We ran SCAN on trigonal CrTi2N3 [P-3m1] (+4.5% shear strain between [1-100] and [0001]) and found that its electronic density of states near the Fermi level (within about 0.2 eV) is 0.358 states/eV per atom, its spin polarization near the Fermi level is -1.08 % and its largest on-site spin moment is 2.621 μB.
We ran DFT-PBEsol on Pt2Pd3Ge2Sn3 [P3m1] and found that its electronic density of states near the Fermi level (within about 0.2 eV) is 0.481 states/eV per atom.
When rutile tungsten dioxide is calculated with DFT-PBE, the electronic density of states near the Fermi level (within about 0.2 eV) is 0.266 states/eV per atom.
We ran rSCAN on monoclinic NiPdTi2Si4 [Pm] (+2.25% shear strain between [010] and [001]) (remark: doubtful) and found that its electronic density of states near the Fermi level (within about 0.2 eV) is 0.280 states/eV per atom.
We ran r²SCAN+rVV10 on FeCo2Ni [C2/m] and found that its electronic density of states near the Fermi level (within about 0.2 eV) is 0.763 states/eV per atom, its mean Fermi speed is 3.491 10⁵ m/s, its spin polarization near the Fermi level is -66.31 % and its largest on-site spin moment is 2.881 μB.
We ran DFT-PBE on rhombohedral ordered Ta0.5Nb0.5C [R-3m] (+2.25% biaxial strain in the (0001) plane) and found that its electronic density of states near the Fermi level (within about 0.2 eV) is 0.334 states/eV per atom and its mean Fermi speed is 7.382 10⁵ m/s.
When orthorhombic CrBiKO3 [Imm2] is calculated with DFT-PBEsol, the electronic density of states near the Fermi level (within about 0.2 eV) is 0.262 states/eV per atom, the spin polarization near the Fermi level is 37.86 % and the largest on-site spin moment is 2.082 μB.
Measurements on unstrained FeNi3 (Pm-3m) find an ordered moment of 2.97 μB (for Fe, neutron diffraction). When L12 FeNi3 (+2.4% biaxial strain in the (001) plane) is calculated with AM05, the electronic density of states near the Fermi level (within about 0.2 eV) is 0.743 states/eV per atom, the mean Fermi speed is 3.218 10⁵ m/s, the spin polarization near the Fermi level is -59.37 % and the largest on-site spin moment is 2.783 μB.
When CuAl3 [Pm-3m] is calculated with DFT-PBE, the electronic density of states near the Fermi level (within about 0.2 eV) is 0.352 states/eV per atom, the Voigt–Reuss–Hill shear modulus is 37.79 GPa, the polycrystalline Young's modulus (Hill) is 99.95 GPa, the isotropic Poisson ratio (VRH) is 0.322, the longitudinal acoustic velocity (polycrystalline average) is 6.043 km/s and the polycrystalline shear wave velocity is 3.094 km/s.
When rhombohedral FeBi2ScO6 [R3] (at 20 GPa) is calculated with DFT-PBEsol, the electronic density of states near the Fermi level (within about 0.2 eV) is 0.418 states/eV per atom, the spin polarization near the Fermi level is -99.96 % and the largest on-site spin moment is 0.877 μB.
When tetragonal AuScC2 [P4/nmm] is calculated with DFT-PBE, the electronic density of states near the Fermi level (within about 0.2 eV) is 0.341 states/eV per atom.
When RuCoB2 [P21/m] is calculated with SCAN, the electronic density of states near the Fermi level (within about 0.2 eV) is 0.460 states/eV per atom.
We ran DFT-r2SCAN on trigonal Ru2Mo2CP3 [P3m1] and found that its electronic density of states near the Fermi level (within about 0.2 eV) is 0.601 states/eV per atom.
We ran PBE+D3(BJ) on WReS3Se [P3m1] and found that its electronic density of states near the Fermi level (within about 0.2 eV) is 0.473 states/eV per atom, its spin polarization near the Fermi level is 16.21 % and its largest on-site spin moment is 0.428 μB.
When tetragonal Al2CuCoRu2 [P4/mmm] is calculated with DFT-PBE, the electronic density of states near the Fermi level (within about 0.2 eV) is 1.129 states/eV per atom, the intraband plasma frequency ωp (isotropic average) is 4.700 eV, the intraband plasma energy for polarisation parallel to the basal plane is 5.252 eV, the (ρλ)_avg over directions is 7.859 10⁻¹⁶ Ω m², the product of resistivity and electron mean free path in the ab plane is 6.594 10⁻¹⁶ Ω m² and the ρ0 × λ (∥ c) is 12.75 10⁻¹⁶ Ω m².
We ran DFT-r2SCAN on hexagonal FeSc6Te2 [P-62m] and found that its electronic density of states near the Fermi level (within about 0.2 eV) is 1.020 states/eV per atom.
We ran DFT (LDA) on hexagonal niobium diselenide [P6_3/mmc] and found that its electronic density of states near the Fermi level (within about 0.2 eV) is 0.858 states/eV per atom.
We ran LAK on RhCo3 [R-3m] and found that its electronic density of states near the Fermi level (within about 0.2 eV) is 0.817 states/eV per atom, its mean Fermi speed is 4.124 10⁵ m/s, its spin polarization near the Fermi level is -66.43 % and its largest on-site spin moment is 2.034 μB.
We ran LDA (VWN) on trigonal PdFe2 [P-3m1] (on the lattice of Fe2Ni) and found that its electronic density of states near the Fermi level (within about 0.2 eV) is 1.451 states/eV per atom, its mean Fermi speed is 3.221 10⁵ m/s and its largest on-site spin moment is 0.000 μB.
When Li2Cl3 [R-3c] (on the lattice of Ag2Cl3) is calculated with PBE+D3(BJ), the electronic density of states near the Fermi level (within about 0.2 eV) is 1.408 states/eV per atom.
We ran PW91 on orthorhombic ordered Sn0.5Si0.5 [Pmma] and found that its electronic density of states near the Fermi level (within about 0.2 eV) is 0.142 states/eV per atom.
When cubic perovskite FeBaO3 is calculated with PW91, the electronic density of states near the Fermi level (within about 0.2 eV) is 0.230 states/eV per atom, the spin polarization near the Fermi level is -23.42 % and the largest on-site spin moment is 2.803 μB.
We ran DFT-PBEsol on tetragonal RuTiSr2O6 [P4/mmm] (+3% uniaxial strain along [100]) and found that its electronic density of states near the Fermi level (within about 0.2 eV) is 0.362 states/eV per atom.
When WC-type chromium monocarbide is calculated with DFT-PBE, the electronic density of states near the Fermi level (within about 0.2 eV) is 0.336 states/eV per atom and the mean Fermi speed is 3.539 10⁵ m/s.